Calculated properties

Task: estimate the DFT (r2SCAN) result for the (2 1 1) face of B2 NiAl in Pm-3m, No. 221 (no spin).
Answer: E_vac − E_F 4.68 eV
As measured, NiAl (CsCl structure (B2), Pm-3m) has a work function of 4.81 eV ((110) face, photoemission low-energy cutoff).

Task: estimate the DFT (r2SCAN) result for the (201) surface of ZrFe4Si2 in Pnnm.
Answer: E_vac − E_F 4.26 eV

Task: estimate the DFT (r2SCAN) result for the (10-10) face of W-Fe compound WFe2 in P6_3/mmc, No. 194.
Answer: E_vac − E_F 4.51 eV

Task: estimate the r²SCAN+rVV10 result for the (0001) face of scandium manganese cobalt silicide Sc4MnCo6Si in P-3m1, No. 164.
Answer: E_vac − E_F 3.15 eV

Q: What does DFT (r2SCAN) give for the (01-12) face of Y-Fe-Ru compound Y2Fe3Ru in R-3m, No. 166?
A: The E_vac − E_F is 3.25 eV.

Q: What does DFT (r2SCAN) give for the (10-10) face of titanium niobium oxide TiNb2O6 in P321, No. 150?
A: The E_vac − E_F is 4.23 eV.

Q: What does DFT (PBEsol) give for the (0 0 1) face of MnP-type PtGe in Pnma, No. 62?
A: The E_vac − E_F is 4.69 eV.

Task: estimate the DFT (r2SCAN) result for the (010) surface of WFe5P3 in Amm2.
Answer: E_vac − E_F 4.47 eV

Q: What does DFT (r2SCAN) give for the (3 0 1) face of palladium antimonide Pd8Sb in I4/mmm, No. 139?
A: The E_vac − E_F is 5.01 eV.

Task: estimate the DFT (r2SCAN) result for the (1 1 0) face of Co-Ti-In compound Co2TiIn in P4/mmm, No. 123.
Answer: E_vac − E_F 4.52 eV

Q: What does DFT (r2SCAN) give for the (1 1 1) face of Ni-Pt compound NiPt in I4_1/amd, No. 141?
A: The E_vac − E_F is 4.92 eV.

Task: estimate the DFT (r2SCAN) result for the (1 1 0) face of Sc-Pt-Al compound Sc2PtAl in P4/mmm, No. 123.
Answer: E_vac − E_F 4.00 eV

Q: What does DFT (r2SCAN) give for the (3 0 1) face of tetragonal Mo5Si3?
A: The E_vac − E_F is 4.42 eV.

Task: estimate the r²SCAN+rVV10 result for the (0001) surface of Sc2CrCo3 in P63/mmc.
Answer: E_vac − E_F 3.33 eV

Task: estimate the DFT (r2SCAN) result for the (102) surface of Hf3Cr3Si3H2 in Pmmn.
Answer: E_vac − E_F 4.18 eV

Q: What does DFT (r2SCAN) give for the (1 0 -2) face of calcium titanium vanadium nitride Ca2TiVN4 in P2_1/m, No. 11?
A: The E_vac − E_F is 2.27 eV.